formula	symmetry	case	functional	remark	result	measured
TiTaGe	P-62m	-	r2SCAN	-	density of states within about 0.4 eV of the Fermi level 0.737 states/eV per atom	-
triclinic Ti3Sn6S6P2Se10	P1	dopants close together	rVV10	-	shortest distance between the two P atoms 3.875 Å	-
wurtzite lithium bromide (10-10)	P6_3mc	3.6 Å thin film	PBEsol	-	mean distance to the nearest neighbour 2.426 Å; distance between the film's outermost nuclei 1.638 Å; shortest distance between two atoms 2.426 Å	-
HfTa2Pt2S10	P-1	-	HISS+SOC	-	density of states within about 0.4 eV of the Fermi level 0.233 states/eV per atom	-
CsCl-type RhIn	-	Bi_{Rh}, 1 in every 16 substituted	HSE06	-	density of states within about 0.4 eV of the Fermi level 0.411 states/eV per atom	-
triclinic Mo2RuTe4 (010)	P-1	13.9 Å thin film	HSEsol	-	electron affinity 4.34 eV	-
orthorhombic zirconium tungstate	Pmn2_1	-	HSE06	-	theoretical widest gap near the Fermi level 5.000 eV; theoretical gap between filled and empty levels 5.000 eV	ZrW2O8 (P213): band gap 4.0 eV
orthorhombic Rb2Na4AsP	Pmm2	-	HLE16	doubtful	mean electronic relative permittivity 5.141; long-wavelength refractive index (mean over directions) 2.267	-
tetragonal WPd3Cu2	P4/mmm	Ag_{Cu}, 1 in every 8 substituted	r2SCAN	-	lattice constant a 2.766 Å; lattice constant c 11.06 Å; mean distance from the doped site to its 12 nearest neighbours 2.730 Å; change in volume per atom 1.843 %	-
rhombohedral Mn2Bi3	R-3c	-	PBEsol	-	bulk modulus 47 GPa	-
wurtzite magnesium telluride	P6_3mc	P_{Mg}, 1 in every 24 substituted	PBEsol	-	substitution energy 3.85 eV	-
BeZnTe2	Pmc21	(010) surface, 14.3 Å film	r2SCAN	-	surface energy 0.35 J/m2	-
tetragonal gadolinium niobate (001)	-	5.5 Å thin film	PBEsol+SOC	-	ionization energy 7.12 eV	-
hexagonal Ca2AgAuAs2 (11-20)	P-6m2	4.4 Å thin film	HSE12s	-	theoretical band gap 1.00 eV	-
tetragonal BeCN2	I-4m2	Ge_{C}, 1 in every 9 substituted	r2SCAN	-	substitution energy 4.06 eV	-
monoclinic K3Ag2AuAs2	C2/m	-	HSE06	-	elastic Debye temperature 157.0 K	-
rhombohedral CaMg2Pt9	R-3m	neutral V_{Pt} (12-fold site), pure-element reservoirs, 36-atom supercell	PET-MAD-S 1.6 (machine-learned potential)	-	defect formation energy 0.84 eV	-
monoclinic Cd5ZnSe4Te2	Cm	neutral V_{Se} (site 3 of 4), 36-site supercell	HSE06	-	mean outward shift of the defect site's first shell of neighbours -0.276 Å; largest shift of a host atom 0.736 Å	-
tetragonal CaFeCoC2	I-4m2	-	HISS	-	density of states within about 0.4 eV of the Fermi level 0.186 states/eV per atom; shear modulus (Hill average) 90.14 GPa; Young's modulus (Hill average) 225.6 GPa; elastic constant C11 450.7 GPa; elastic constant C12 79.67 GPa; elastic constant C13 47.14 GPa	-
Sn4CdHg3S8	P-3m1	-	r2SCAN	doubtful: the cell and its end members may not have kept one structure	energy of mixing from SnHgS2 and SnCdS2 in the P-3m1 structure 62.98 meV/atom	-
PtPd3Ni4	I4/mmm	(100) surface, 7.5 Å film	PBEsol	-	net moment 0.55 μB/atom	-
KCuTe	P63/mmc	(11-20) surface, 8.8 Å film	HSE06	-	theoretical smallest direct gap 2.506 eV	-
beta-mercury sulfide	-	N_{S}, 1 in every 16 substituted	r2SCAN	-	substitution energy 3.68 eV	-
monoclinic CaGe2O5	-	Bi_{Ge} (4-fold site), 1 in every 8 substituted	r2SCANh	-	theoretical widest gap near the Fermi level 1.177 eV; theoretical gap between filled and empty levels 0.797 eV; net spin moment of the cell 1 μB; largest spin moment on one atom 0.220 μB	-